MACE-MPA-0 (machine-learned potential) predicts that ordered Pt$_{2}$Si$_{0.5}$Ge$_{0.5}$ (#74) has a lowest zone-centre optic mode frequency (negative when imaginary) of -61.11 cm^-1.
r²SCAN gives Mg$_{2}$CuAl (#38) an enthalpy of formation of -0.04 eV/atom.
SevenNet-l3i5+D3(BJ) (machine-learned potential) predicts that BiNbO4 (P-1) has an enthalpy of formation of -2.09 eV/atom.
rVV10 gives P$_{2}$SSe$_{2}$ (#12) (remark: doubtful: the gap is so narrow that the bands may be inverted) an average electron effective mass of 0.17 m₀.
r²SCAN gives Nb$_{3}$Ru$_{2}$Mo (#38) a dimensionless electron–phonon coupling λ$_{el}$-ph of 0.646 and a mean free path l$_{e}$ of conduction electrons at room temperature of 3.914 nm.
MACE-MPA-0 (machine-learned potential) predicts that Hf$_{2}$InN (#160) has an enthalpy of formation of -1.04 eV/atom.
HSE06+D3(BJ) predicts that Pt3TeS5 (Cm) (-3% uniaxial strain along [010]) (remark: doubtful: the gap is so narrow that the bands may be crossed or inverted) has a calculated energy gap of 0.08 eV.
RS-DDH gives indium(II) sulfide (InS) (#58) (-0.5% equibiaxial strain in (100)) a calculated smallest direct gap of 2.537 eV. In the lab, unstrained InS (orthorhombic, Pnnm) shows a smallest direct gap of 2.58 eV (single crystal, 10 K, optical absorption).
TM gives NbVCo$_{2}$Sb$_{2}$ (#115) an enthalpy of formation of -0.28 eV/atom.
r2SCAN+SOC predicts that ordered Cs$_{0.5}$Rb$_{0.5}$HgBi (#99) has an enthalpy of formation of -0.39 eV/atom.
N12 predicts that ordered Si$_{1.5}$Ge$_{0.5}$C (#119) (-1.5% equibiaxial strain in (100)) has an average volume per atom of 12.4 Å^3/atom.
HSE gives hexagonal dicobalt germanide (#194) (remark: without LO-TO splitting) a highest optical phonon frequency at Γ of 327 cm^-1.